compound & space group & case & theory & result & experiment \\
\hline
MgZn3O4 & Amm2 & - & r2SCAN & a-axis lattice constant 3.230 Å; b lattice parameter 6.452 Å; lattice parameter c 9.087 Å & - \\
NbTa$_{2}$C$_{3}$ & No. 164 & - & PBEsol & a-axis lattice constant 3.142 Å; lattice parameter c 7.705 Å; ρ$_{calc}$ 12.37 g/cm3; average nearest-neighbor distance 2.217 Å; smallest interatomic separation 2.211 Å & - \\
SnPS$_{3}$ & No. 148 & point defect Ga$_\text{Sn}$, 1 in every 6 substituted & r2SCAN+rVV10 & a-axis lattice constant 6.522 Å; lattice parameter c 19.23 Å; average nearest-neighbor distance at the 6-coordinate dopant site 2.729 Å; atomic volume change ΔΩ/Ω$_{0}$ -1.461 % & - \\
Cu$_{2}$O & No. 224 & - & PBE & a-axis lattice constant 4.309 Å & a = 4.268 Å (cuprite, simple cubic, powder, 293 K, quoted earlier experiment) \\
stishovite (SiO2) & P42/mnm & - & PBE & a-axis lattice constant 4.236 Å; lattice parameter c 2.690 Å; ρ$_{calc}$ 4.133 g/cm3; average nearest-neighbor distance 1.774 Å; smallest interatomic separation 1.774 Å & a = 4.18, c = 2.667 Å (stishovite), density = 4.29 g/cm³ (stishovite, quenched, zero pressure) \\
HfZrSe2Te2 & P-3m1 & - & r2SCAN+D3(BJ) & a-axis lattice constant 3.864 Å; lattice parameter c 12.96 Å & - \\
ZrAsBr & No. 156 & - & PBE+D3(BJ) & a-axis lattice constant 3.769 Å; lattice parameter c 6.195 Å; ρ$_{calc}$ 5.362 g/cm3; average nearest-neighbor distance 2.686 Å; mean interlayer distance 6.195 Å & - \\
AlSc$_{2}$N$_{3}$ & No. 71 & - & PBEsol & a-axis lattice constant 3.058 Å; b lattice parameter 4.413 Å; lattice parameter c 9.147 Å; ρ$_{calc}$ 4.276 g/cm3; average nearest-neighbor distance 2.125 Å; mean Al–neighbor distance (6 nearest neighbors) 2.130 Å & - \\
Mn2O3 & Ia-3 & - & PBEsol & a-axis lattice constant 9.378 Å & a = 9.408 Å (Mn2O3 type, cI80) \\
Pd$_{2}$As & No. 157 & point defect Si$_\text{As}$ (site 1 of 2), 1 in every 9 substituted & r2SCAN & a-axis lattice constant 6.650 Å; lattice parameter c 3.660 Å; average nearest-neighbor distance at the 9-coordinate dopant site 2.530 Å; atomic volume change ΔΩ/Ω$_{0}$ -0.574 % & - \\
CdSe & - & film, in (110) orientation,, approximately 8 Å thick & PBEsol & a-axis lattice constant 3.979 Å; b lattice parameter 5.627 Å; average nearest-neighbor distance 2.652 Å; distance between the outermost atomic planes 6.199 Å & - \\
Ru$_{2}$YSi$_{2}$ & No. 139 & - & r2SCAN & a-axis lattice constant 4.167 Å; lattice parameter c 9.534 Å & a = 4.158, c = 9.546 Å (ThCr2Si2-type body-centered tetragonal, quoted experimental structure) \\
PtSeTe & P3m1 & - & PBEsol & a-axis lattice constant 3.915 Å; lattice parameter c 4.934 Å & - \\
ordered Sn$_{0.25}$Ge$_{0.375}$Si$_{0.375}$ & No. 8 & point defect As$_\text{Si}$ (next to 2 Ge, 1 Si and 1 Sn), 16.7% As doping & PBE & a-axis lattice constant 13.78 Å; b lattice parameter 4.146 Å; lattice parameter c 7.322 Å; average nearest-neighbor distance at the 4-coordinate dopant site 2.630 Å; atomic volume change ΔΩ/Ω$_{0}$ 1.905 % & - \\
NbMoS4 & P-6m2 & Sb substituting for S (next to 3 Nb), 25% Sb & rVV10 & a-axis lattice constant 3.246 Å; lattice parameter c 13.48 Å; average nearest-neighbor distance at the 3-coordinate dopant site 3.044 Å; atomic volume change ΔΩ/Ω$_{0}$ 6.237 % & - \\
In$_{4}$CN$_{3}$ & No. 221 & point defect O$_\text{C}$, 1 in every 4 substituted & PBEsol & a-axis lattice constant 4.677 Å; average nearest-neighbor distance at the 6-coordinate dopant site 2.380 Å; atomic volume change ΔΩ/Ω$_{0}$ -0.132 % & - \\